Task: estimate the r2SCAN result for Ca₂Ni₃AlP₄ (P-4m2).
Answer: field gradient Vzz (Ca) 0.85 ×10²¹ V/m², field gradient's asymmetry (Ca) 0.36, quadrupole coupling size (Ca) 0.836 MHz, highest NQR line (Ca) 0.177 MHz, field gradient Vzz (Al) -0.32 ×10²¹ V/m² and field gradient's asymmetry (Al) 0.00

Q: What does r2SCAN give for HfTi₂Pd₂ (I4/mmm)?
A: The reflectance (450 nm) is 54 %, the reflectance (550 nm) is 64 %, the reflectance (633 nm) is 62 % and the reflectance (650 nm) is 62 %.

Task: estimate the r2SCAN result for ZrIrIn₂ (Cmcm).
Answer: energy of formation -0.5 eV/atom

Q: What does r2SCAN+U+rVV10 give for Cs6V3Br14 (P3)?
A: The net moment is 0.3 μB/atom.

Task: estimate the r2SCAN result for ordered La₂Mg₀.₅Zn₂.₅ (P4/mmm).
Answer: permittivity at 633 nm (ε1) -13 and permittivity at 633 nm (ε2) 21

Task: estimate the r2SCAN+rVV10 result for C₆H₁₁NO₂ (P2₁/c).
Answer: calculated band gap 5.0 eV

Task: estimate the r2SCAN+U result for Li₈NpO₆ (R-3).
Answer: field gradient Vzz (O) -1.32 ×10²¹ V/m², field gradient's asymmetry (O) 0.44, quadrupole coupling size (O) 0.814 MHz and highest NQR line (O) 0.236 MHz

Q: What does r2SCAN+rVV10 give for Ti₃VSe₈ (R-3m)?
A: The states at the Fermi level is 0.32 per eV per atom.

Task: estimate the r2SCAN result for SrRuO₄ (I4₁/amd).
Answer: quadrupole coupling size (Ru) 61.6 MHz, highest NQR line (Ru) 18.5 MHz, field gradient Vzz (O) 9.46 ×10²¹ V/m², field gradient's asymmetry (O) 0.03, quadrupole coupling size (O) 5.86 MHz and highest NQR line (O) 1.76 MHz

Task: estimate the r2SCAN+rVV10 result for CuHPO₃·2H₂O (P2₁/c).
Answer: Curie Weiss temperature -15 K

Q: What does r2SCAN give for Ba₃Zn₄Al₄ (I-43m)?
A: The interband ε2 (0.5 eV) is 35, the interband ε2 (0.75 eV) is 56, the interband ε2 (1 eV) is 44, the interband ε2 (1.25 eV) is 25, the interband ε2 (1.5 eV) is 21 and the interband ε2 (2 eV) is 18.

Task: estimate the r2SCAN result for PdCu3N (Pm-3m).
Answer: absorption of a small sphere in water (400 to 700 nm) 9.6 μm²/μm³ and absorption of a small sphere in water (700 to 1350 nm) 2.4 μm²/μm³

Task: estimate the r2SCAN+U result for EuCoTeO₆ (P-31c).
Answer: volume 12 Å³/atom

Task: estimate the r2SCAN result for Ca12MgCu5 (Immm).
Answer: electrons outside the atoms per formula unit 0.52

Task: estimate the r2SCAN result for Mg2Ga2Sn (P4/mbm).
Answer: resistivity times mean free path along worst axis 10.7 ×10⁻¹⁶ Ω m²

Q: What does r2SCAN+rVV10 give for RbK₅Br₆ (C2/m)?
A: The elastic constant (C11) is 28.7 GPa, the elastic constant (C12) is 9.1 GPa, the elastic constant (C13) is 14.1 GPa, the elastic constant (C22) is 28.7 GPa, the elastic constant (C23) is 14.0 GPa and the elastic constant (C33) is 23.6 GPa.

Task: estimate the r2SCAN result for AgPdIrO₄ (Imma).
Answer: states at the Fermi level per eV per atom of its element (Ag 4d) 0.17, states at the Fermi level per eV per atom of its element (Pd 4d) 0.54, states at the Fermi level per eV per atom of its element (Ir 5d) 0.91 and states at the Fermi level per eV per atom of its element (O 2p) 0.24

Task: estimate the r2SCAN+rVV10 result for TlTbCdCl₆ (P-31c).
Answer: hole mass (in the ab plane) 1.9 m_e and hole mass (along c) 0.89 m_e

Q: What does r2SCAN+U+rVV10 give for Ag₂MoCl₆ (P-1)?
A: The mean Bader charge (Ag) is 0.65 e, the mean Bader charge (Mo) is 1.98 e and the mean Bader charge (Cl) is -0.55 e.

Task: estimate the r2SCAN+U result for K₂NiPd₂O₆ (C2/m).
Answer: net moment 0.0 μB/atom

Task: estimate the r2SCAN+rVV10 result for Ba₇B₄S₁₃ (C2/c).
Answer: shear modulus 21.3 GPa, Young's modulus 53.8 GPa, Poisson ratio 0.26, density 3.84 g/cm³, hydrostatic bulk modulus 38.0 GPa and universal anisotropy index 0.13

Q: What does r2SCAN give for ordered Hf₀.₂₅Zr₀.₂₅Ti₀.₅N (P2/m)?
A: The elastic constant (C11) is 500 GPa, the elastic constant (C12) is 155 GPa, the elastic constant (C13) is 174 GPa, the elastic constant (C22) is 487 GPa, the elastic constant (C23) is 167 GPa and the elastic constant (C33) is 468 GPa.

Task: estimate the r2SCAN+rVV10 result for C₈H₅N₄NaO₄ (P-1).
Answer: electron mass within layers 5.8 m_e, electron density of states mass 6.3 m_e, effective density of conduction states at 300 K 3.9e+20 per cm³, distance to the next conduction band 0.00 eV, hole mass 19 m_e and hole mass within layers 16 m_e

Q: What does r2SCAN+U+rVV10 give for Rb₂CuBr₄ (P4/mmm)?
A: The mean Bader charge (Rb) is 0.85 e, the mean Bader charge (Cu) is 0.76 e and the mean Bader charge (Br) is -0.61 e.

Task: estimate the r2SCAN result for CaCu5Ga2 (Immm).
Answer: resistivity times mean free path along worst axis 14.2 ×10⁻¹⁶ Ω m²

Task: estimate the r2SCAN result for MgO (P6₃mc).
Answer: shear modulus 52.2 GPa, Young's modulus 138 GPa, Poisson ratio 0.32, density 2.82 g/cm³, hydrostatic bulk modulus 125 GPa and universal anisotropy index 0.09
In experiments on MgO (Fm-3m), the Young's modulus is 332 GPa (polycrystal) and the Poisson's ratio is 0.18 (295 K, Voigt-Reuss-Hill average of measured elastic constants). In experiments on MgO (periclase, Fm-3m), the shear modulus is 130.8 GPa (298 K), the density is 3.6 g/cm³ (specific gravity) and the bulk modulus is 160 GPa (isothermal).

Q: What does r2SCAN+U give for Li₂AgCrCl₆ (R3)?
A: The calculated least direct gap is 2.09 eV.

Task: estimate the r2SCAN result for Ba₈NiPdAu₂ (P2/m).
Answer: quadrupole coupling size (Pd) 46.0 MHz and highest NQR line (Pd) 13.0 MHz

Q: What does HSE06 give for MoOCl₃ (P2₁/c)?
A: The calculated band gap is 2.7 eV.

Q: What does r2SCAN give for BaMnN₃ (Cmcm)?
A: The electrons per atom (filled shells, Ba 5p) is 6.0, the band centre from the Fermi level (filled shells, Ba 5p) is -13.67 eV, the electrons per atom (filled shells, Mn 3d) is 5.3, the band centre from the Fermi level (filled shells, Mn 3d) is -3.38 eV, the electrons per atom (filled shells, N 2p) is 3.7 and the band centre from the Fermi level (filled shells, N 2p) is -5.28 eV.

Task: estimate the r2SCAN result for La₂Mn₂Ni₁₅ (R-3m).
Answer: mean Bader charge (La) 1.46 e, mean Bader charge (Mn) 0.62 e and mean Bader charge (Ni) -0.28 e

Q: What does r2SCAN give for Ca₄AuSn₃ (P4/mmm)?
A: The resistivity times mean free path along worst axis is 68.2 ×10⁻¹⁶ Ω m².